First-principles data

In2Ga5Sb7 in I-4m2
functional: PET-OMAD-S (machine-learned potential)
shear modulus (Hill average): 23.58 GPa
Young's modulus (Hill average): 60.34 GPa
elastic constant C11: 83.11 GPa
elastic constant C12: 18.45 GPa
elastic constant C13: 35.20 GPa
elastic constant C33: 66.26 GPa

β-tin, -1% uniaxial strain parallel to [001]
functional: r2SCAN
mean transverse strain: 0.305 %

MgZnO2 in I41/amd
functional: PBEsol
remark: without LO-TO splitting
highest zone-center phonon frequency: 493 cm-1

potassium tantalate in Pm-3m, uniaxial [001] strain of +2.4%, laterally clamped
functional: PBEsol
remark: without LO-TO splitting
highest zone-center phonon frequency: 517 cm-1
measured: unstrained KTaO3 (Pm-3m): highest zone-centre phonon = 543 cm⁻¹ (powder, 300 K, infrared reflectivity)

LuAuO2 in R-3m
functional: MACE-MPA-0 (machine-learned potential)
volume: 15.8 Å³/atom

ordered Zr0.75Ti0.25AgIn in P-43m
functional: HSE06
highest zone-centre vibration of the computed cell: 203.5 cm⁻¹
energy of mixing from ZrAgIn and TiAgIn in the F-43m structure: 7.599 meV/atom

perovskite bismuth indate in Pna21, +2.4% biaxial strain parallel to (001)
functional: HSE06
computed band gap: 4.08 eV

CdBiO2I in I4mm
functional: r2SCAN
onset of strong absorption (10 per μm): 3.262 eV
reflectance at 589 nm: 21.32 %
refractive index at 589 nm: 2.715
extinction coefficient at 589 nm: 0.001
refractive index at 193 nm: 1.855
extinction coefficient at 193 nm: 1.885

AgAlSnTe4 in I-4
functional: r2SCAN
lowest optical phonon at the zone centre (negative if imaginary): 42.29 cm⁻¹

zinc-blende aluminum phosphide in F-43m
functional: PET-OMAD-S (machine-learned potential)
volume: 20.5 Å³/atom

V3Ta2NbC6 in P-3m1
functional: HSE12+SOC
computed band gap: 0.00 eV

NaBa2TlI6 in R3
functional: PBEsol
formation energy: -1.60 eV/atom